{"formula": "Cu3Sn", "sg": "P63/mmc", "xc": "PBEsol", "cell volume per atom [A^3/atom]": 14, "measured": "Cu3Sn (Cmcm): volume = 14.29 Å³/atom (293 K, diffraction)"}
{"formula": "Na3CuI4", "sg": "P-43m", "xc": "PET-MAD-S 1.6 (machine-learned potential)", "cell volume per atom [A^3/atom]": 39}
{"formula": "Sn3Si5", "sg": "P-43m", "xc": "PET-OMAD-S (machine-learned potential)", "cell volume per atom [A^3/atom]": 25}
{"formula": "SnHf2O6", "sg": "C222", "xc": "PBEsol", "cell volume per atom [A^3/atom]": 24}